{"formula": "B6P", "sg": "R-3m", "case": "at 6 GPa", "xc": "DFT-r2SCAN", "remark": "without LO-TO splitting", "highest-frequency Γ mode without LO–TO splitting [1/cm]": 1100}
{"formula": "HfO6RuSn2", "sg": "I4/m, no. 87", "xc": "MACE-MPA-0 (machine-learned potential)", "remark": "without LO-TO splitting", "highest-frequency Γ mode without LO–TO splitting [1/cm]": 736}
{"formula": "CdHgSTe", "sg": "P3m1", "case": "+1.6% biaxial strain in the (0001) plane, other dimensions held", "xc": "Stillinger-Weber (force field)", "remark": "without LO-TO splitting", "highest-frequency Γ mode without LO–TO splitting [1/cm]": 316}
{"formula": "IK4P", "sg": "R-3m, no. 166", "xc": "DFT (LDA)", "remark": "without LO-TO splitting", "highest-frequency Γ mode without LO–TO splitting [1/cm]": 241}
{"formula": "berlinite-type gallium(III) phosphate", "xc": "DFT-PBE", "remark": "without LO-TO splitting", "highest-frequency Γ mode without LO–TO splitting [1/cm]": 1133}
{"formula": "Ce3Ga", "sg": "Pm-3m, no. 221", "xc": "MACE-MPA-0 (machine-learned potential)", "remark": "without LO-TO splitting", "highest-frequency Γ mode without LO–TO splitting [1/cm]": 104}
{"formula": "AuScGa2", "sg": "Fm-3m", "xc": "MACE-MPA-0 (machine-learned potential)", "remark": "without LO-TO splitting", "highest-frequency Γ mode without LO–TO splitting [1/cm]": 173}
{"formula": "AlInSb2", "sg": "P-4m2, no. 115", "xc": "DFT-r2SCAN", "remark": "without LO-TO splitting", "highest-frequency Γ mode without LO–TO splitting [1/cm]": 312}
{"formula": "As2O6Pb", "sg": "P-31m, no. 162", "xc": "RPBE", "remark": "without LO-TO splitting", "highest-frequency Γ mode without LO–TO splitting [1/cm]": 663}
{"formula": "AlGaN2", "sg": "R-3m, no. 166", "xc": "DFT-PBEsol", "remark": "without LO-TO splitting", "highest-frequency Γ mode without LO–TO splitting [1/cm]": 684}
{"formula": "Ba2O6SnZr", "sg": "P4/mmm, no. 123", "xc": "rigid-ion Morse (force field)", "remark": "without LO-TO splitting", "highest-frequency Γ mode without LO–TO splitting [1/cm]": 846}
{"formula": "zinc-blende gallium mononitride", "experiment": "highest zone-centre phonon 552 cm⁻¹", "xc": "r2SCAN+rVV10", "remark": "without LO-TO splitting", "highest-frequency Γ mode without LO–TO splitting [1/cm]": 547}
{"formula": "CaTi2GeO6", "sg": "Fm-3m", "case": "at 6 GPa", "xc": "DFT-PBEsol", "remark": "without LO-TO splitting", "highest-frequency Γ mode without LO–TO splitting [1/cm]": 923}
{"formula": "B2 RhZr", "xc": "PET-OMat-S (machine-learned potential)", "remark": "without LO-TO splitting", "highest-frequency Γ mode without LO–TO splitting [1/cm]": 158}
{"formula": "rock-salt TiN", "sg": "Fm-3m", "case": "-3.6% uniaxial strain along [111]", "xc": "MEAM (force field)", "remark": "without LO-TO splitting", "highest-frequency Γ mode without LO–TO splitting [1/cm]": 489}
{"formula": "BaO6PbSn2", "sg": "Pmm2, no. 25", "xc": "SevenNet-0 (machine-learned potential)", "remark": "without LO-TO splitting", "highest-frequency Γ mode without LO–TO splitting [1/cm]": 632}
{"formula": "rock-salt indium(II) telluride", "xc": "DFT-PBE", "remark": "without LO-TO splitting", "highest-frequency Γ mode without LO–TO splitting [1/cm]": 78}
{"formula": "GaMgOs2Zn4", "sg": "R-3m, no. 166", "xc": "PET-OMAD-S (machine-learned potential)", "remark": "without LO-TO splitting", "highest-frequency Γ mode without LO–TO splitting [1/cm]": 303}
{"formula": "Cd8S2Se3Te3", "sg": "Pm, no. 6", "xc": "Stillinger-Weber (force field)", "remark": "without LO-TO splitting", "highest-frequency Γ mode without LO–TO splitting [1/cm]": 352}
{"formula": "MoS4W", "case": "sheet, +6% biaxial strain in its plane", "xc": "DFT-PBEsol", "remark": "without LO-TO splitting", "highest-frequency Γ mode without LO–TO splitting [1/cm]": 426}
{"formula": "GaO4SrY", "sg": "I4mm, no. 107", "xc": "DFT-PBE", "remark": "without LO-TO splitting", "highest-frequency Γ mode without LO–TO splitting [1/cm]": 675}
{"formula": "CsCl-type HgLi", "sg": "Pm-3m, no. 221", "case": "+1.5% uniaxial strain along [110]", "xc": "DFT-PBEsol", "remark": "without LO-TO splitting", "highest-frequency Γ mode without LO–TO splitting [1/cm]": 282}
{"formula": "A15 AuZr3", "xc": "DFT-PBE", "remark": "without LO-TO splitting", "highest-frequency Γ mode without LO–TO splitting [1/cm]": 235}
{"formula": "CaMgSi (calcium magnesium silicide)", "sg": "Pnma, no. 62", "case": "+0.8% uniaxial strain along [001]", "xc": "PET-OMat-S+D3(BJ) (machine-learned potential)", "remark": "without LO-TO splitting", "highest-frequency Γ mode without LO–TO splitting [1/cm]": 304}
{"formula": "CsCl-type ruthenium monosilicide", "xc": "DFT-PBE", "remark": "without LO-TO splitting", "highest-frequency Γ mode without LO–TO splitting [1/cm]": 219}
{"formula": "CWZr2", "sg": "P6_3/mmc, no. 194", "xc": "PET-OMat-S (machine-learned potential)", "remark": "without LO-TO splitting", "highest-frequency Γ mode without LO–TO splitting [1/cm]": 580}
{"formula": "AlBP2", "sg": "P3m1", "xc": "PET-MAD-S 1.6 (machine-learned potential)", "remark": "without LO-TO splitting", "highest-frequency Γ mode without LO–TO splitting [1/cm]": 697}
{"formula": "MgAlCH", "sg": "P4/mmm, no. 123", "xc": "DFT-PBEsol", "remark": "without LO-TO splitting", "highest-frequency Γ mode without LO–TO splitting [1/cm]": 899}
{"formula": "beta-lead difluoride", "experiment": "highest zone-centre phonon 257 cm⁻¹ (300 K, Raman scattering)", "xc": "PET-MAD-S 1.6 (machine-learned potential)", "remark": "without LO-TO splitting", "highest-frequency Γ mode without LO–TO splitting [1/cm]": 252}
{"formula": "ScBAs2", "sg": "Cm", "xc": "MACE-MPA-0 (machine-learned potential)", "remark": "without LO-TO splitting", "highest-frequency Γ mode without LO–TO splitting [1/cm]": 810}
{"formula": "CdZnSe2", "sg": "P3m1", "xc": "Stillinger-Weber (force field)", "remark": "without LO-TO splitting", "highest-frequency Γ mode without LO–TO splitting [1/cm]": 318}
{"formula": "ClH2Li2Sb", "sg": "Pm, no. 6", "xc": "PET-OMat-S (machine-learned potential)", "remark": "without LO-TO splitting", "highest-frequency Γ mode without LO–TO splitting [1/cm]": 1887}